| Crystal | Space group | Case | lab value | Functional | Remark | net magnetization [Bohr magnetons per atom] |
|---|---|---|---|---|---|---|
| Co-Ir compound CoIr2 | P-3m1, no. 164 | - | - | RPBE | doubtful | 0.51 |
| europium hexaboride(110) surface | Pm-3m, no. 221 | 14.6-Å-thick slab | - | DFT (PBEsol) | - | 0.96 |
| Fe-Co-Ni compound Fe3Co2Ni | P4/mmm, no. 123 | - | - | vdW-DF | - | 2.05 |
| cobalt germanide (Co3Ge2) | P-6m2, no. 187 | - | - | SCAN | - | 0.57 |
| L10 PtNi | - | - | Ni0.5Pt0.5 (alloy, Fm-3m): saturation moment per atom 0.22 μB (average moment per atom) | DFT (PBEsol) | - | 0.55 |
| nickel | - | (001)-oriented film, with a thickness of about 9 Å | - | DFT (PBEsol) | - | 0.67 |
| vanadium niobium oxide (VNbO4) | Pmma, no. 51 | - | - | r2SCAN meta-GGA | - | 0.33 |
| alpha-Sr2VO4 | I4/mmm | (001) surface, 18.8 Å film | - | HSE06 hybrid DFT | - | 0.14 |
| VCsAs2Te7(100) surface | C2, no. 5 | 10.6-Å-thick slab | - | DFT (PBE) | - | 0.09 |
| CoAgCu | I4mm | - | - | SCAN | - | 0.59 |
| cadmium oxide | - | (001)-oriented film, roughly 7 Å in thickness, outermost Cd sites occupied by Mn | - | DFT (PBEsol) | - | 1.67 |
| Fe-Co-Al compound Fe2CoAl | P4/mmm, no. 123 | (110)-oriented surface, 3.9-Å-thick slab | - | DFT (PBEsol) | - | 1.61 |